Compound & Space group & Case & Method & Remark & Result & measured \\
\hline
ordered HgSe0.75S0.25 & Cc & - & MVS & - & median optical excitation energy 5.040 eV & - \\
ordered Ta0.1Nb0.9 & P4/mmm & biaxially strained by +2% in the (001) plane & r²SCAN & doubtful & elastic strain energy 8.235 meV atom⁻¹ & - \\
SbSe2 & C2/m & - & DD-RSH-CAM & - & theoretical smallest valence-to-conduction band gap at the same k-point 1.195 eV & - \\
Mg2CdZn2Se5 & I-4m2 & - & HSE & - & cell volume per atom 25.5 A^3/atom & - \\
Zn2SnPb2Se5 & I4mm & - & r²SCAN & - & mass per unit volume 6.852 g/cc; ⟨dNN⟩ 2.639 angstrom; length of lattice vector a 4.207 angstrom; lattice constant c 28.99 angstrom; average nearest-neighbor distance at the 6-coordinate Zn site 2.852 angstrom & - \\
fct PtCo & - & applied [100]–[001] shear of +1.12% & r²SCAN & - & magnetic moment per atom 1.22 μB/atom & unstrained PtCo (P4/mmm): net moment 1.2 μB/atom \\
AlCo6Mn5 & Cmmm & - & SevenNet-l3i5 (machine-learned potential) & - & Hill-averaged shear modulus GH 62.63 GPa; VRH-averaged elastic modulus E 145.7 GPa; polycrystalline Poisson's ratio ν (Hill average) 0.163; longitudinal sound speed in the polycrystalline material 4.477 km/s; speed of sound (shear waves, polycrystal) 2.842 km/s; Debye temperature from elastic constants 409.9 K & - \\
cubic perovskite MnKCl3 & - & 4 GPa & rMGGAC & - & largest local magnetic moment (spin contribution) 4.469 Bohr magnetons & MnKCl3 (α, Pnma) at ambient pressure: ordered moment 4.6 μB (for Mn) \\
YLaO3 & R-3 & - & TPSS & - & theoretical smallest valence-to-conduction band gap at the same k-point 4.582 eV & - \\
AlAu2Ca & P63/mmc & - & PET-OMAD-S (machine-learned potential) & without LO-TO splitting & top zone-centre optical mode 251 cm-1 & - \\
Sn7Rh2Ca & I4/mmm & - & GGA-PBEsol & - & elastic modulus C33 109.8 GPa; elastic modulus C44 21.51 GPa; polycrystalline Poisson's ratio ν (Hill average) 0.355; longitudinal sound speed in the polycrystalline material 3.777 km/s; speed of sound (shear waves, polycrystal) 1.790 km/s; Debye temperature from elastic constants 211.3 K & - \\
AuKCl4 & P21/c & +2.4% [010] uniaxial strain & r²SCAN & - & cell volume per atom 28.5 A^3/atom & unstrained AuKCl4 (P21/c): volume 27.61 Å³/atom (diffraction) \\
O1-NiO2 & P-3m1 & - & r²SCAN+rVV10 & doubtful & lattice constant c 4.335 angstrom & - \\
C3H5NSe2 & P-1 & - & rVV10 & - & theoretical energy band gap 2.46 eV & - \\
NiRuMo2Si2 & P-4m2 & - & r²SCAN & - & cell volume per atom 15.2 A^3/atom & - \\
Sn2Pd2Y & I4/mmm & at the lattice parameters of YPd2Ge2 & GGA-PBEsol & - & theoretical energy band gap 0.00 eV & - \\